First-principles data

compound & space group & case & expt. & functional & remark & result \\
\hline
Mn$_3$Sn & - & (0001)-oriented film, t ≈ 8 Å, outermost Mn atoms replaced with Ni & - & PBE & - & magnetization M 1.18 μB/atom \\
GeSi$_2$ & P1 & Sn substituting for Ge (site 4 of 4), sublattice concentration 1/12 & - & HSE06@PBE & - & calculated widest gap in the density of states around E$_F$ 1.056 eV; calculated HOMO-LUMO energy gap ΔE$_{HL}$ 1.056 eV \\
Y$_4$Hf$_3$ZrO$_{14}$ & R$\bar{3}$m & - & - & PW91 & - & electron effective mass 0.68 m_0 \\
TiO$_2$(010) & Pnma & 9.2 Å thick & TiO2 (anatase, I41/amd): ionisation energy 7.3 eV (valence band maximum relative to vacuum) & r2SCAN & - & E$_{vac}$ − E$_{VBM}$ 7.66 eV \\
MgZnO2 & R-3m & (11-20) surface, 7.5 Å film & - & r2SCAN & - & mean nearest-neighbour (NN) spacing 2.036 Å; extent of the slab's atomic coordinates along the surface normal 5.906 Å; shortest interatomic distance 1.983 Å \\
BN & P$\bar{6}$m2 & isolated sheet, 4L & - & rev-vdW-DF2 & - & electron effective mass 0.53 m_0 \\
InGaAs2 & P1 & neutral As vacancy (site 6 of 6), 24-atom cell, from the pure elements & - & PBEsol & - & energy of formation 1.91 eV \\
chalcopyrite ZnSnP$_2$(110) & I$\bar{4}$2d & 4.0 Å thick & - & vdW-DF-cx & - & specific surface energy 0.79 J/m² \\
InScZnO4 & R3m & Ge substituting for In, 1 in 4 & - & PBEsol & - & lattice constant a 3.378 Å; cell parameter along the c axis 26.32 Å; mean dopant–neighbour distance over the 6 closest atoms 2.007 Å; relative change in volume per atom -1.232 % \\
zinc-blende BeS & F-43m & (110) surface, 5.2 Å film & bulk BeS (F-43m): band gap 5.5 eV & HSE06@PBE & - & calculated electronic band gap 3.33 eV \\
pyrite-type GeO$_2$ & - & neutral O vacancy, supercell of 24 atoms & undoped GeO2 (amorphous): optical gap 5.63 eV & HSE06 & - & calculated widest gap in the density of states around E$_F$ 1.899 eV; calculated HOMO-LUMO energy gap ΔE$_{HL}$ 1.899 eV \\
WMoSe4 & Cc & sheet, 2 layers & bulk WMoSe4 (alloy, P63/mmc): smallest direct gap 1.56 eV (optical absorption at room temperature) & HSE06@PBE & - & calculated lowest direct bandgap 1.912 eV \\
RuIr & P$\bar{6}$m2 & - & - & PBEsol & - & D(E) averaged from about 0.4 eV below to about 0.4 eV above E$_F$ 0.925 states/eV per atom \\
AlB$_3$P$_4$ & P$\bar{4}$3m & - & - & r2SCAN & - & Δn (n$_e$ − n$_o$) 0.000 \\
Al$_3$InAsSb$_3$(11$\bar{2}$0) & R3m & 13.0 Å thick & - & r2SCAN & - & E$_{vac}$ − E$_{VBM}$ 4.83 eV \\
AgCu$_2$AuSn$_2$(100) & I4mm & 6.2 Å thick & - & PET-MAD-S 1.6 (machine-learned potential) & - & specific surface energy 0.86 J/m² \\
Zr$_2$Ti$_2$VN$_5$ & Immm & - & - & PET-OMat-S (machine-learned potential) & not the ground state & G$_H$ 129.6 GPa; modulus of elasticity (Hill average) 329.8 GPa; isotropic Poisson ratio (VRH) 0.273; polycrystalline longitudinal sound velocity 8.155 km/s; polycrystalline shear wave velocity 4.558 km/s; elastic-constant Debye temperature T$_D$ 687.0 K \\
LaYNb2O8 & C2 & Re substituting for Nb (site 2 of 2), 1 in 4 & - & BLYP+U & - & total spin moment per cell 2.001 μB; maximum site-projected spin moment 1.403 μB \\
Ca2SnO4 & Pbam & (010) surface, 9.7 Å film & - & PBEsol & - & E$_{vac}$ − E$_{VBM}$ 5.21 eV \\
Au$_2$InSn(100) & Pmn2$_1$ & 6.1 Å thick & - & PBE & doubtful & D(E) averaged from about 0.2 eV below to about 0.2 eV above E$_F$ 0.324 states/eV per atom \\
WO3 & P4/mmm & neutral W interstitial, under -0.5% of biaxial strain in the (001) plane, 32-atom cell & - & PBEsol & - & largest host-atom relaxation distance 0.581 Å \\
YGaAlN$_3$ & P2$_1$ & - & - & SevenNet-0 (machine-learned potential) & - & G$_H$ 60.61 GPa; modulus of elasticity (Hill average) 160.0 GPa \\
monoclinic RbTaO$_3$ & C2/m & - & - & HSE06 & - & calculated electronic band gap 5.07 eV \\
PtPdGeSi(010) & P2$_1$/m & 5.4 Å thick & - & PBEsol & doubtful: it includes the strain energy of another functional's geometry & specific surface energy 1.54 J/m² \\